Computed values

Formula & Symmetry & System & Method & Remark & Result & expt. \\
\hline
AsS & C2/m & - & DFT-LDA & - & average DOS within approximately ±0.2 eV of the Fermi level 0.103 states/eV per atom & - \\
NbRhCo4 & F-43m & ++−− spin pattern & r2SCAN meta-GGA & - & average DOS within approximately ±0.2 eV of the Fermi level 1.273 states/eV per atom; maximum site-projected spin moment 1.211 μB & - \\
BeCu3Te4 & P-43m & - & HSE06 hybrid DFT & - & average DOS within approximately ±0.2 eV of the Fermi level 0.417 states/eV per atom; Hill-averaged shear modulus G_H 11.84 GPa; polycrystalline Young's modulus (Hill) 33.23 GPa; c11 69.86 GPa; c12 51.15 GPa; c44 13.86 GPa & - \\
Y3Si7 & Cmmm & - & BEEF-vdW & - & average DOS within approximately ±0.2 eV of the Fermi level 0.325 states/eV per atom & - \\
Nb5Pt & C2/m & - & HSE06 hybrid DFT & - & average DOS within approximately ±0.2 eV of the Fermi level 0.574 states/eV per atom; Hill-averaged shear modulus G_H 66.26 GPa; polycrystalline Young's modulus (Hill) 179.7 GPa; Poisson's ratio from the Hill-averaged bulk and shear moduli 0.356; aggregate compressional wave velocity V_P 5.296 km/s; polycrystalline shear wave velocity 2.507 km/s & - \\
Al4N2AsSb & Pmm2 & under biaxial strain of +2% in the (100) plane & DFT-LDA & - & average DOS within approximately ±0.2 eV of the Fermi level 0.225 states/eV per atom & - \\
LaFeO3 & R-3c & - & r2SCAN meta-GGA & - & average DOS within approximately ±0.2 eV of the Fermi level 0.327 states/eV per atom; near-E_F spin polarization -41.87 %; maximum site-projected spin moment 3.506 μB & LaFeO3 (orthorhombic perovskite, Pnma): ordered moment = 3.9 μB (for Fe) \\
TiCo & Pm-3m & -1% biaxial strain in the (110) plane & PBEsol+SOC & - & average DOS within approximately ±0.2 eV of the Fermi level 1.175 states/eV per atom; maximum site-projected spin moment 0.672 μB; largest single-atom μ_orb (magnitude) 0.025 μB & - \\
KCu4Bi3 & P4/mmm & - & DFT (PBEsol) & - & average DOS within approximately ±0.2 eV of the Fermi level 0.256 states/eV per atom & - \\
NiAs-type AlAs & P63/mmc & +2% strain applied along the [0001] axis & LDA+SOC & - & average DOS within approximately ±0.2 eV of the Fermi level 0.230 states/eV per atom; ⟨v_F⟩ 6.071 10⁵ m/s & - \\
Ti2VPtN & P4/mmm & - & rVV10 & - & average DOS within approximately ±0.2 eV of the Fermi level 0.762 states/eV per atom & - \\
CrNi6Pb & P4/mmm & - & AM05 & - & average DOS within approximately ±0.2 eV of the Fermi level 0.954 states/eV per atom; near-E_F spin polarization 61.74 %; maximum site-projected spin moment 1.523 μB & - \\
GeBiS & C2/m & lattice fixed to that of GeSbS & r²SCAN+rVV10 & - & average DOS within approximately ±0.2 eV of the Fermi level 0.143 states/eV per atom & - \\
V2IrRh & Cmmm & shear strain of +3.6% between the [100] and [001] directions & DFT-LDA & - & average DOS within approximately ±0.2 eV of the Fermi level 0.746 states/eV per atom & - \\
AlB2-type CrB2 & P6/mmm & - & DFT-LDA & - & average DOS within approximately ±0.2 eV of the Fermi level 0.824 states/eV per atom; ⟨v_F⟩ 2.957 10⁵ m/s; maximum site-projected spin moment 0.000 μB; near-E_F spin polarization 52.37 % & ordered moment = 0.5 μB (hexagonal C32 (AlB2-type), single crystal, for Cr, neutron scattering) \\
VNiGe & P-6m2 & - & r2SCAN meta-GGA & - & average DOS within approximately ±0.2 eV of the Fermi level 0.999 states/eV per atom; ⟨v_F⟩ 1.907 10⁵ m/s & - \\
CoNi3Ge2Si2 & Amm2 & - & r2SCAN meta-GGA & - & average DOS within approximately ±0.2 eV of the Fermi level 0.187 states/eV per atom & - \\
YCrNi6 & P4/mmm & - & DFT (PBEsol) & - & average DOS within approximately ±0.2 eV of the Fermi level 0.769 states/eV per atom; near-E_F spin polarization 78.81 %; maximum site-projected spin moment 1.557 μB; m_L (most magnetic element) 0.002 μB; Hill-averaged shear modulus G_H 77.99 GPa; polycrystalline Young's modulus (Hill) 203.3 GPa & - \\
Co3Ni & P-6m2 & under biaxial strain of -0.5% in the (0001) plane & r²SCAN-L & - & average DOS within approximately ±0.2 eV of the Fermi level 0.882 states/eV per atom; ⟨v_F⟩ 3.239 10⁵ m/s; near-E_F spin polarization -68.62 %; maximum site-projected spin moment 1.727 μB; strain energy per atom 1.135 meV/atom; mean in-plane normal stress in the tension-positive convention -2.375 GPa & - \\
Ba2FePbO6 & P4/mmm & - & mBEEF & - & average DOS within approximately ±0.2 eV of the Fermi level 0.075 states/eV per atom; near-E_F spin polarization 27.87 %; maximum site-projected spin moment 3.290 μB & - \\
Pt5NiPd4 & P4/mmm & lattice fixed to that of Pt5NiCu4 & DFT (PBEsol) & - & average DOS within approximately ±0.2 eV of the Fermi level 1.492 states/eV per atom; near-E_F spin polarization -1.44 %; maximum site-projected spin moment 0.221 μB & - \\
La2Cu2Cd & Immm & - & r2SCAN meta-GGA & - & average DOS within approximately ±0.2 eV of the Fermi level 0.686 states/eV per atom & - \\
NbAu2 & Immm & - & BLYP & - & average DOS within approximately ±0.2 eV of the Fermi level 0.557 states/eV per atom; ⟨v_F⟩ 4.107 10⁵ m/s & - \\
Sc3Hf2N4 & R-3m & +0.5% strain applied along the [0001] axis & DFT (PBEsol) & - & average DOS within approximately ±0.2 eV of the Fermi level 0.320 states/eV per atom; strain energy per atom 0.306 meV/atom; axial stress under uniaxial loading (tensile positive) 1.441 GPa & - \\
1T-PdSe2 & P-3m1 & - & WC & - & average DOS within approximately ±0.2 eV of the Fermi level 0.421 states/eV per atom; ⟨v_F⟩ 5.752 10⁵ m/s & - \\
CaTl2As2 & P63/mmc & - & r2SCAN meta-GGA & - & average DOS within approximately ±0.2 eV of the Fermi level 0.063 states/eV per atom; Hill-averaged shear modulus G_H 24.83 GPa; polycrystalline Young's modulus (Hill) 62.48 GPa; c11 80.67 GPa; c12 22.87 GPa; c13 25.23 GPa & - \\
L12 Pt3Ag & Pm-3m & +1% uniaxial strain along [110] & vdW-DF3-opt2 & doubtful & average DOS within approximately ±0.2 eV of the Fermi level 0.936 states/eV per atom & - \\
AuIn4 & I41/a & lattice fixed to that of AuSn4 & r2SCAN meta-GGA & - & average DOS within approximately ±0.2 eV of the Fermi level 0.418 states/eV per atom & - \\
Ti3Co5 & Cmmm & - & DFT (PBEsol) & - & average DOS within approximately ±0.2 eV of the Fermi level 0.662 states/eV per atom; near-E_F spin polarization -14.81 %; maximum site-projected spin moment 0.395 μB & - \\
MoRuIrO6 & P3m1 & under biaxial strain of -3.6% in the (0001) plane & MS1 & doubtful: the cells may be in different spin or electronic states, so their differences needn't come from the stated change & average DOS within approximately ±0.2 eV of the Fermi level 0.196 states/eV per atom; near-E_F spin polarization 48.87 %; maximum site-projected spin moment 1.557 μB & - \\
Pd6SbTe2 & I4mm & - & DFT-LDA & - & average DOS within approximately ±0.2 eV of the Fermi level 0.565 states/eV per atom & - \\
Co4ZnIn3 & P4/mmm & - & DFT (PBEsol) & - & average DOS within approximately ±0.2 eV of the Fermi level 0.665 states/eV per atom; Hill-averaged shear modulus G_H 69.05 GPa; polycrystalline Young's modulus (Hill) 181.3 GPa; c11 213.7 GPa; c12 132.3 GPa; c13 136.6 GPa & - \\